Simulation summary

Within r2SCAN+rVV10, NdKTe4 (P4/nbm) (remark: 4f moments left out) is found to have a net magnetization of 0.0 μB/atom.
Within PBEsol barriers and modes in the five-frequency model, dilute Sb in Ag (415 °C, −0.5 GPa) (remark: positive pressure is hydrostatic tension) is found to have a log₁₀[D_solute/(cm² s⁻¹)] of -13.68.
Within DFT-r2SCAN, Li2CaSiO4 (I-42m) is found to have a volume of 10 Å³ per atom. Measurements on it find a volume of 10.33 Å³/atom (diffraction).
Within DFT-r2SCAN, GaNb3N (Cmcm) is found to have a formation energy from the elements of -0.8 eV/atom.